Computed values

Calculations on ClFS (space group No. 4) with r2SCAN+D4 yield a calculated direct gap E_g^dir of 2.29 eV.
Calculations on Mg2O6ReTc (space group No. 146) with r2SCAN yield a density ρ of 6.70 g/cm³, an energy above the convex hull of competing phases of 65 meV/atom and an atomization energy per atom of 5.55 eV atom⁻¹.
With r2SCAN, we obtain for FeSSe3Zn3 (space group No. 25) an atomic volume of 21.9 Å^3/atom.
Calculations on C2MgO6Rb2 (space group No. 166) with r2SCAN yield a calculated electronic band gap of 5.03 eV.
With r2SCAN+rVV10, we obtain for Br6K2Sb (space group No. 14) a total magnetic moment per atom of 0.00 μ_B/atom.
Calculations on cubic perovskite RbHgF3 (space group Pm-3m) with r2SCAN yield a density ρ of 6.09 g/cm³, an energy above the convex hull of competing phases of 11 meV/atom and an atomization energy per atom of 2.93 eV atom⁻¹.
With HSE06, we obtain for AcFeO3 (space group Imma) a calculated direct gap E_g^dir of 3.74 eV, a density ρ of 8.75 g/cm³ and an energy above the convex hull of competing phases of -89 meV/atom.
Calculations on FeO6Pb2Sb (space group No. 12) with r2SCAN yield a total magnetic moment per atom of 0.00 μ_B/atom.
Calculations on LuSI (space group Pmmn) with r2SCANh yield an E_f of -2.06 eV atom⁻¹.
Calculations on AlF6Lu (space group No. 225) with HSE06 yield a total magnetic moment per atom of 0.00 μ_B/atom.
Calculations on As3RbZn4 (space group No. 166) with HSE06 yield a calculated direct gap E_g^dir of 0.64 eV. Experiment gives As3RbZn4 (P4/mmm) a band gap of 0.58 eV (polycrystal, Arrhenius fit of intrinsic resistivity above 595 K).
Calculations on CrF5Ti (space group No. 15) with r2SCAN+rVV10 yield a density ρ of 3.48 g/cm³, an energy above the convex hull of competing phases of 41 meV/atom and an atomization energy per atom of 5.12 eV atom⁻¹.
With PBE, we obtain for BrClNa2 (space group No. 166) a bulk modulus K of 21 GPa.
With r2SCAN+U+rVV10, we obtain for MnCl2 (space group P42/mnm) a maximal altermagnetic spin-splitting energy of 0.66 eV, an avg. altermagnetic splitting ΔE_avg of 0.117 eV and an energy by which the lowest altermagnetic ordering is favored over its best non-AM competitor of 15.1 meV per magnetic atom.
With r2SCAN+rVV10, we obtain for MnI2·2H2O (space group No. 12) a density ρ of 3.69 g/cm³, an energy above the convex hull of competing phases of -7 meV/atom and an atomization energy per atom of 3.37 eV atom⁻¹.
With HSE06, we obtain for BaAl2H8 (barium tetrahydroaluminate) (space group No. 166) a calculated direct gap E_g^dir of 5.18 eV.
With r2SCAN+rVV10, we obtain for LuPSeZn (space group No. 186) a density ρ of 6.75 g/cm³, an energy above the convex hull of competing phases of 41 meV/atom and an atomization energy per atom of 4.41 eV atom⁻¹.
With r2SCAN, on the structure from r2SCAN, of the electrons alone, at long wavelengths, we obtain for Cu2KS4V (space group No. 40) a r2SCAN refractive index of 2.365 and a birefringence Δn (r2SCAN) of 0.294.
With r2SCAN, we obtain for SrGa2 (strontium digallide) (space group No. 191) a modulus of rigidity (G) of 36 GPa and a Young's modulus E of 87 GPa.
Calculations on Hf2Zr3Sn2Sb2 (space group Cmcm) with r2SCAN+rVV10 yield an atomic volume of 21.8 Å^3/atom.
With r2SCAN+U+rVV10, we obtain for CrF4Fr (space group No. 189) an atomic volume of 17.4 Å^3/atom.
Calculations on Ag3IrRh8Zn12 (space group No. 139) with r2SCAN yield an E_f of -0.38 eV atom⁻¹.
With r2SCAN+D4, we obtain for LaBiOSe2 (space group P21/m) a density ρ of 6.91 g/cm³.
With r2SCAN, we obtain for Nb3Ni4Sb4 (space group P-43m) a total magnetic moment per atom of 0.12 μ_B/atom.
Calculations on Cl3PS (space group No. 62) with r2SCAN+D4 yield a total magnetic moment per atom of 0.00 μ_B/atom.
Calculations on Ni4Zn (space group No. 87) with r2SCAN yield a total magnetic moment per atom of 0.43 μ_B/atom.
With PET-OMat, harmonic (on a structure that the potential relaxed and DFT didn't), we obtain for BaCuSi2O6 (Han purple) (space group No. 63) a minimum optical mode frequency at Γ from a machine-learning force field (MLFF, imaginary modes negative) of 51 cm^-1, a maximum phonon frequency at Γ from a machine-learned interatomic potential (no NAC) of 1138 cm^-1, a lowest cell-doubling zone-boundary phonon frequency (MLIP, imaginary modes shown as negative) of 12 cm^-1, a MLIP minimum phonon frequency ω_min (negative if imaginary, otherwise 0) of 0 cm^-1, a highest phonon frequency from a machine-learned interatomic potential of 1173 cm^-1 and a first moment of the normalised phonon DOS from a machine-learned potential of 417 cm^-1.
Calculations on CoH7Hf (space group No. 216) with r2SCAN yield a calculated direct gap E_g^dir of 0.61 eV.
With PBE, we obtain for Ti3Nb3Sn2 (space group C2221) a modulus of rigidity (G) of 29 GPa and a Young's modulus E of 82 GPa.
With r2SCAN+rVV10, we obtain for HfNa2Sb2 (space group No. 164) (no spin) an E_f of -0.47 eV atom⁻¹.
With r2SCAN+rVV10, we obtain for O2-LiCoO2 (space group P63mc) a total magnetic moment per atom of 0.00 μ_B/atom.
Calculations on Co2GaNb2Sb (space group No. 122) with r2SCAN yield an E_f of -0.39 eV atom⁻¹.